Compound	Space group	System	Method	Remark	Result	lab value
ZnTe	F-43m	at 2 GPa	PET-OMat-S+D3(BJ) (machine-learned potential)	-	mean atomic volume 27 A^3/atom	ZnTe (F-43m) at ambient pressure: volume 28.22 Å³/atom (diffraction)
Fe₂Co₃Ni₃	P4̄m2	-	GGA-PBEsol	-	computed band-gap energy 0.0 eV	-
LaBiAl₂O₆	P4/nbm	-	GGA-PBEsol	-	effective mass of electrons 0.60 m_0	-
Zn7S4Se3	R3m	-0.75% biaxial strain in the (0001) plane	GGA-PBEsol	-	strain energy Es 1.214 meV/atom; avg. in-plane stress (+ = tension) -1.106 GPa	-
AuSiAs	F4̄3m	-	LDA	-	compression modulus 114 GPa	-
In₃Ga₂BN₆	P3m1	under 5 GPa pressure	HSE06@PBE	-	computed band-gap energy 1.2 eV	-
Si	-	-	SCC-DFTB (tight binding)	-	compression modulus 98 GPa	bulk modulus 100 GPa (single crystal, 298 K, from single-crystal elastic constants)
PdNi₃	C2/m	-	revPBE	-	density of states N(E) averaged over approximately EF ± 0.2 eV 1.670 states/eV per atom; spin polarisation in the vicinity of the Fermi level -80.29 %; largest atomic spin magnetic moment 0.746 Bohr magnetons	-
Hf₂ZrS₆	-	ultrathin sheet, biaxially strained in plane by +1.5%	GGA-PBEsol	-	electron affinity χ 5.2 eV	-
ordered Sc₀.₈₇₅In₀.₁₂₅N	C2/m	-	LDA	-	directional harmonic mean hole mass ⟨1/mh*⟩⁻¹ 0.367 m_0	-
Hg2PCl	R3m	-	GGA-PBEsol	-	crystal density 6.971 g/cc; mean nearest-neighbour distance 2.532 Å; length of lattice vector a 4.276 Å; unit-cell edge length c 21.10 Å; average distance from the Cl site to its 4 nearest neighbors 2.868 Å	-
TiNbSi₂	Fm3̄m	-	MACE-MPA-0 (machine-learned potential)	without LO-TO splitting	top zone-centre optical mode 201 cm^-1	-